DFT results

When tetragonal Mg4GeSiO8 [No. 82] is calculated with rigid-ion Morse (force field), the Voigt–Reuss–Hill shear modulus is 33.19 GPa, the modulus of elasticity (Hill average) is 90.67 GPa, the C11 is 127.3 GPa, the C12 is 90.58 GPa, the C13 is 113.1 GPa and the C33 is 167.1 GPa. We ran DFT-PBE on hexagonal V3TaC4 [No. 187] (remark: doubtful) and found that its density of electronic states g(E) within roughly 0.2 eV on either side of the Fermi level is 0.654 states/eV per atom. When Li2FeNi3O8 [R-3m] (+1.5% biaxial strain in the (0001) plane) is calculated with SevenNet-l3i5 (machine-learned potential), the total energy per atom referenced to zero strain is 2.613 meV/atom and the average of the two in-plane principal stresses (tension taken as positive) is 2.798 GPa. We ran PBE+D3 on rhombohedral AlInPAs [No. 160] and found that its computed band-gap energy is 0.71 eV. When hexagonal WS2 [No. 194] (at the lattice parameters of WSe2) is calculated with WC, the computed band-gap energy is 0.62 eV. Measurements on unstrained WS2 (2H, P63/mmc) find a band gap of 1.35 eV (single crystal, 300 K, indirect, optical absorption). We ran DFT-PBE on SiO2 [P6222] (+1.5% biaxial strain in the (10-10) plane) and found that its mean atomic volume is 14.2 Å³ per atom. Measurements on unstrained SiO2 (P6222) find a volume of 13.23 Å³/atom (diffraction). We ran WC on orthorhombic Ga2YN3 [No. 71] (remark: without LO-TO splitting) and found that its highest Γ-point phonon frequency is 605 cm^-1. We ran DFT-PBE on SnGe [Pmma] (+2.25% shear strain between [100] and [010]) and found that its lowest Γ-point phonon frequency excluding acoustic modes (imaginary reported as negative) is 48.55 cm^-1. When rhombohedral SnInAu2Sb2 [No. 160] (+0.75% uniaxial strain parallel to [0001]) is calculated with DFT-PBE, the mean transverse strain ε_trans is -0.342 %. When rhombohedral InNaSe2 [No. 166] is calculated with DFT-PBE, the computed minimum direct energy gap is 1.326 eV. We ran DFT-PBEsol on tetragonal PbSn2Si [No. 115] (remark: without LO-TO splitting) and found that its highest Γ-point phonon frequency is 301 cm^-1. When MoAsBr [R3m] (at 0.5 GPa) is calculated with r²SCAN+rVV10, the mean atomic volume is 20.5 Å³ per atom.